{"formula": "CZSiS", "sg": "Pc", "case": "+1.5% biaxial strain in the (001) plane", "xc": "GGA-PBEsol", "ε_s": 9.8}
{"formula": "hafnium zirconate", "sg": "Pmn2₁", "case": "-3% uniaxial strain along [100]", "measured": "Hf0.5Zr0.5O2 (ferroelectric orthorhombic, Pca21): static permittivity = 40 (film, 10 nm, C-V measurement)", "xc": "r²SCAN", "ε_s": 25.9}
{"formula": "LuTaN₂O", "sg": "Ima2", "case": "on the lattice of LaTaN2O", "xc": "r²SCAN", "ε_s": 114.4}
{"formula": "CsSiS₃", "sg": "P1̄", "xc": "GGA-PBEsol", "ε_s": 8.5}
{"formula": "CaGa₂SiPN₃", "sg": "Cm", "xc": "GGA-PBEsol", "ε_s": 14.2}
{"formula": "RbKBr₂", "sg": "Fm3̄m", "xc": "LDA", "ε_s": 7.6}
{"formula": "SrLa₂SnO₆", "sg": "R3", "case": "at 4 GPa", "xc": "r²SCAN", "ε_s": 19.1}
{"formula": "sodium acid fluoride", "sg": "Pnnm", "xc": "r²SCAN", "ε_s": 5.0}